Calculated properties

crystal & symmetry & case & measured & functional & remark & result \\
\hline
MoNb2TaP4 & #156 & in the unit cell of TaW2MoP4 & - & LDA (VWN) & - & DOS within ~0.2 eV of E_F 0.313 states/eV per atom \\
Sn3Ge2 & R3m & - & - & GFN1-xTB (tight binding) & - & stiffness matrix element C11 71.45 GPa; stiffness matrix element C12 70.90 GPa; stiffness matrix element C13 49.30 GPa; stiffness matrix element C33 87.27 GPa; stiffness matrix element C44 14.44 GPa \\
Cs2KInCl6 & R-3 & - & - & r²SCAN & doubtful & hole effective mass (harmonic mean over directions) 2.994 m_0 \\
kesterite SnZnAg2Te4 & - & +0.75% (001) biaxial strain & - & HSEsol & - & calculated E_gap 0.86 eV \\
AlNb4 & C2/m & - & - & HSE06 & - & bulk modulus K 164 GPa \\
ScGeSbTe4 & #160 & - & - & rVV10 & without LO-TO splitting & ω_max(Γ) 223 cm-1 \\
InBaSiF & #129 & - & - & GGA-PBEsol & - & lowest optical-branch frequency at the BZ center (negative for an imaginary mode) 59.01 cm-1 \\
Cr6S & #162 & - & - & r²SCAN & doubtful; without LO-TO splitting & ω_max(Γ) 526 cm-1 \\
AlKC2O6 & #148 & - & - & SevenNet-0 (machine-learned potential) & without LO-TO splitting & ω_max(Γ) 1397 cm-1 \\
VNO5 & P4/nmm & - & - & r²SCAN & - & calculated E_gap 1.52 eV \\
ordered In0.5Ga0.5Br3 & #5 & - & - & r2SCAN+D3(BJ) & - & calculated E_gap 2.93 eV \\
TiNb2SiC4 & #156 & +1.6% strain applied along the [11-20] axis & - & MS1 & - & DOS within ~0.2 eV of E_F 0.426 states/eV per atom; elastic strain energy 1.621 meV/atom; axial stress under uniaxial loading (tensile positive) 2.609 GPa \\
Hf3BN2 & #71 & - & - & CHGNet 0.3.0 (machine-learned potential) & without LO-TO splitting & ω_max(Γ) 565 cm-1 \\
AuPd3 & #25 & - & - & optB88-vdW & - & DOS within ~0.2 eV of E_F 1.763 states/eV per atom; relative energy vs. the Pm-3m polymorph 44.11 meV/atom \\
NbTiSe4 & #10 & -1% (001) biaxial strain & - & r2SCAN+D3(BJ) & - & DOS within ~0.2 eV of E_F 0.450 states/eV per atom; elastic strain energy 2.006 meV/atom; mean in-plane stress (negative in compression) -1.509 GPa \\
LaAlIn2O6 & R-3 & - & - & r2SCAN+rVV10 & doubtful: it includes the strain energy of another functional's geometry & E_form -2.66 eV per atom \\
NbPtTl & F-43m & - & - & r²SCAN & - & hole effective mass (harmonic mean over directions) 0.221 m_0 \\
Rb2TeO4 & I4/mmm & - & - & r2SCAN+D3(BJ) & - & total (electronic + ionic) dielectric constant 13.3 \\
AlAs & #136 & - & AlAs (F-43m): volume = 22.67 Å³/atom (diffraction) & r²SCAN & - & cell volume per atom 23.9 Å³/atom \\
GaNi2Mn & #225 & - & - & N12 & - & lowest optical-branch frequency at the BZ center (negative for an imaginary mode) 157.8 cm-1 \\
SrCoO6Cl & P312 & - & - & PBEsol+U & - & cell volume per atom 11.7 Å³/atom \\
Sr2Co3O5 & Immm & - & - & LDA & - & calculated E_gap 0.00 eV \\
CuHfGe & #194 & - & - & HSE06 & - & calculated E_gap 0.00 eV \\
LaRhF6 & R-3 & - & - & PBEsol+SOC & - & calculated E_gap 1.83 eV \\
wolframite-type TaGaO4 & - & - & - & MACE-MPA-0 (machine-learned potential) & - & Hill-averaged shear modulus G_H 81.19 GPa; E_VRH 212.6 GPa; ν (Hill average) 0.309; longitudinal wave velocity of the polycrystalline aggregate 6.088 km/s; polycrystalline shear wave velocity 3.201 km/s; Debye temperature derived from elastic moduli 479.3 K \\
Co4HfSc & #216 & - & - & r²SCAN & - & calculated E_gap 0.00 eV \\
Al2NbTi5C4 & #156 & - & - & HSE06 & - & DOS within ~0.4 eV of E_F 0.251 states/eV per atom \\
PbTiSr2O6 & #12 & - & - & r²SCAN & - & calculated E_gap 2.11 eV \\
ZrMoN2 & P-6m2 & - & - & GGA-PBEsol & - & stiffness matrix element C13 232.4 GPa; stiffness matrix element C33 432.8 GPa; stiffness matrix element C44 147.7 GPa; ν (Hill average) 0.305; longitudinal wave velocity of the polycrystalline aggregate 7.633 km/s; polycrystalline shear wave velocity 4.041 km/s \\
ZnCuYLa & #216 & in the unit cell of LaYAgZn & - & LDA & - & DOS within ~0.2 eV of E_F 1.006 states/eV per atom; mean Fermi velocity ⟨v_F⟩ 3.166 10⁵ m/s \\
Ni3Pd3Ge2Si & #189 & - & - & MACE-MPA-0 (machine-learned potential) & - & bulk modulus K 161 GPa \\
Pt2PbSrBa2O6 & #8 & - & - & HSE06 & - & length of lattice vector a 13.66 Å; unit cell dimension b 4.005 Å; length of lattice vector c 7.551 Å; ρ 8.834 g/cc; ⟨d_NN⟩ 2.200 Å; β angle of the conventional unit cell 106.1 ° \\